Calculated properties

formula, symmetry, case, method, result, experimental value
rhombohedral ordered Hg0.5Cd0.5S0.5Te0.5, #160, +1% biaxial strain in the (0001) plane, M08-SO, theoretical smallest direct gap 1.599 eV, -
rhombohedral NaBrI6, #166, -, PET-OMat-S (machine-learned potential), bulk modulus 12 GPa, -
Hg4ZnSeTe4, R3m, +1% uniaxial strain along [0001], r2SCAN, lattice constant a 4.519 Å; lattice constant c 56.11 Å; density 7.314 g/cm³; mean distance to the nearest neighbour 2.743 Å; shortest distance from Hg to its first shell of neighbours 2.675 Å; longest distance from Hg to its first shell of neighbours 2.852 Å, -
trigonal TaZrS2Te2, #156, -, r2SCAN+D3(BJ), lattice constant a 3.663 Å; lattice constant c 12.77 Å; density 6.621 g/cm³; mean distance to the nearest neighbour 2.627 Å; shortest distance from S to its first shell of neighbours 2.499 Å; longest distance from S to its first shell of neighbours 2.532 Å, -
monoclinic Nb3Ta8, #12, at 3 GPa, r2SCAN, volume 17.8 Å³ per atom, -
tetragonal Mn3P, #82, "+1.6% uniaxial strain along [001], other dimensions held", PBEsol+DMFT, theoretical band gap 0.00 eV, "unstrained Mn3P (I-4): band gap = 0 eV (a metal, no gap)"
monoclinic Sn3AuNi2Pd6, #12, -, MACE-MPA-0 (machine-learned potential), formation energy -0.35 eV per atom, -
orthorhombic SnY4PTe2, #65, P2/m order with 62% unlike pairs, r2SCAN+SOC, density of states within about 0.4 eV of the Fermi level 0.330 states/eV per atom, -